First-principles data

Q: What does DFT-PBE give for YRh2Pb [Fm-3m]?
A: The volume is 19 Å³/atom.

Q: What does optB86b-vdW give for trigonal Pt4SbTe7 [P3m1, trigonal]?
A: The formation energy is -0.4 eV/atom.

Q: What does DFT-r2SCAN give for orthorhombic intermetallic VIrPt2 [Cmcm, orthorhombic]?
A: The volume is 14 Å³/atom.

Q: What does G0W0 from r²SCAN, before the exciton give for monoclinic Li2WO4·H2O [P21, monoclinic]?
A: The calculated band gap by G0W0, before the exciton is 8.39 eV.

Task: estimate the DFT-HSE06 result for orthorhombic lead tin telluride PbSnTe2 [Pmc21, orthorhombic].
Answer: calculated band gap 0.6 eV

Q: What does DFT-r2SCAN give for hexagonal W3Ni3SiP2 [P-62m, hexagonal]?
A: The bulk modulus is 272 GPa.

Task: estimate the r²SCAN+rVV10 result for tetragonal potassium copper manganese chloride K2CuMnCl6 [P4/m, tetragonal].
Answer: volume 23 Å³/atom

Task: estimate the DFT-r2SCAN result for ZrPd2Zn [Pmmn].
Answer: density 9.53 g/cm³, energy above competing phases -19 meV/atom, cohesive energy 4.53 eV/atom and states at Fermi level 0.50 per eV per atom

Task: estimate the DFT-r2SCAN result for trigonal lanthanum molybdenum oxide La2MoO6 [P-3, trigonal].
Answer: density 6.86 g/cm³, energy above competing phases 97 meV/atom and cohesive energy 6.48 eV/atom

Q: What does DFT-HSE06 give for NaBeAs [P4/nmm]?
A: The formation energy is -0.5 eV/atom.

Q: What does DFT-r2SCAN give for Ta2WOsGe2 [C2]?
A: The net magnetic moment is 0.0 μB/atom.

Q: What does an optimally tuned hybrid (PBE-based) give for NaCuSe [P4/nmm]?
A: The tuned share of exact exchange at short range is 27.5 % and the spread of the Wannier function that it's tuned on is 0.62 Å².

Task: estimate the DFT-r2SCAN result for CsGaO2 [Cmce].
Answer: net magnetic moment 0.0 μB/atom

Task: estimate the DFT-r2SCAN result for NbMnSb [F-43m].
Answer: calculated band gap 0.0 eV

Task: estimate the DFT-PBE result for rhombohedral lithium lutetium selenide LiLuSe2 [R-3m, rhombohedral].
Answer: net magnetic moment 0.0 μB/atom

Task: estimate the DFT-PBE result for HoPt2Ge [Pnma] (remark: 4f moments left out).
Answer: net magnetic moment 0.0 μB/atom

Q: What does r²SCAN+rVV10 give for Mg2SCl2 [P-3m1]?
A: The net magnetic moment is 0.0 μB/atom.

Task: estimate the DFT-r2SCAN result for tetragonal intermetallic MgPdCuAu [P4/nmm, tetragonal].
Answer: net magnetic moment 0.0 μB/atom

Task: estimate the DFT-r2SCAN result for rhombohedral Au3BO3 [R-3c, rhombohedral].
Answer: volume 14 Å³/atom

Q: What does a learned potential, harmonic, on a structure that the potential relaxed and DFT didn't give for LiYbAs [P-62m]?
A: The lowest optical phonon at Γ (negative if imaginary) by a learned potential is 75 cm⁻¹, the highest phonon at Γ without the LO shift by a learned potential is 377 cm⁻¹, the lowest phonon among the waves that double the cell (negative if imaginary) by a learned potential is 43 cm⁻¹, the most imaginary phonon (negative, or 0 if there is none) by a learned potential is 0 cm⁻¹, the top of the phonon spectrum by a learned potential is 384 cm⁻¹ and the mean phonon frequency by a learned potential is 182 cm⁻¹.

Q: What does DFT-r2SCAN give for orthorhombic rubidium silver oxide Rb3Ag2O4 [Cmcm, orthorhombic]?
A: The largest atomic moment is 0.37 μB, the magnetisation is 0.00 T and the lead of parallel spins over the best other order is -17 meV per magnetic atom.

Q: What does GW (G0W0 from r²SCAN) give for monoclinic Sr2Sb2O2Se3 [C2/c, monoclinic] (start: r²SCAN)?
A: The calculated band gap is 2.5 eV.
Experiment gives Sr2Sb2O2Se3 (P21/c) a band gap of 1.72 eV (powder, diffuse reflectance).

Task: estimate the DFT-r2SCAN result for Zr3Nb2Si3C [P63/mcm].
Answer: volume 16 Å³/atom

Task: estimate the DFT-PBE result for orthorhombic SrSeO3 [Pnma, orthorhombic].
Answer: calculated band gap 4.2 eV